Calculated properties

According to PBE, the hafnium titanium oxide HfTiO4 in Pmn2_1, orthorhombic (P = 5 GPa) has a calculated E_g (direct) of 2.188 eV.
According to HSE06, the tin selenide SnSe in Pnma, orthorhombic (using the SnS cell parameters) has a calculated E_g (direct) of 0.857 eV. As measured, unstrained SnSe (orthorhombic layered Pmcn, Pnma) has a smallest direct gap of 1.05 eV (300 K, polarised white-light reflection/transmission).
At the HSE06@PBE level, Zn2SnGeO6 in R3 (+1.5% biaxial strain in the (0001) plane, other dimensions held) shows a calculated E_g (direct) of 2.638 eV.
According to PBEsol, a nanosheet of lead zirconium bromide PbZrBr6 (+1.5% in-plane biaxial strain) has a calculated E_g (direct) of 2.760 eV.
According to PBE0@PBE, matlockite-type SrFCl in P4/nmm (-1.5% uniaxial strain along [100]) has a calculated E_g (direct) of 8.072 eV.
According to r2SCAN+D3(BJ)+SOC, the magnesium telluride MgTe in Fm-3m, cubic ([111] axis strained uniaxially by -1%) has a calculated E_g (direct) of 2.734 eV. When unstrained MgTe (F-43m) is measured, the band gap is 3.6 eV.
According to GW (G₀W₀@PBE), 2H-SiC (+2.4% uniaxial deformation along [1-100], cell otherwise fixed) has a calculated E_g (direct) of 4.774 eV. In experiments on unstrained SiC (3C, F-43m), the smallest direct gap is 5.8 eV (X5v-X1c critical point transition, assigned with band calculation, reflectivity).
According to optB88-vdW, w-BN has a calculated E_g (direct) of 8.379 eV. Experiment gives BN (hexagonal (layered), P63/mmc) a smallest direct gap of 6.42 eV (film, 300 K, photocurrent excitation spectroscopy).
At the HSE06@PBE level, Ga3PAs2 in P3m1 shows a calculated E_g (direct) of 1.617 eV.
At the HSE06@PBE level, the yttrium tantalum oxide YTaO4 in P2_1, monoclinic (under biaxial strain of -0.5% in the (010) plane) shows a calculated E_g (direct) of 5.205 eV. When unstrained YTaO4 (C2/c) is measured, the band gap is 5.0 eV (transmittance).
According to HSE06@PBE, the cesium potassium silver antimonide Cs3KAg2Sb2 in Pm, monoclinic (under biaxial strain of -3% in the (001) plane) has a calculated E_g (direct) of 1.630 eV.
According to HSE06, zinc-blende InP in F-43m has a calculated E_g (direct) of 1.089 eV. Experiment gives it a band gap of 1.42 eV (zincblende, direct).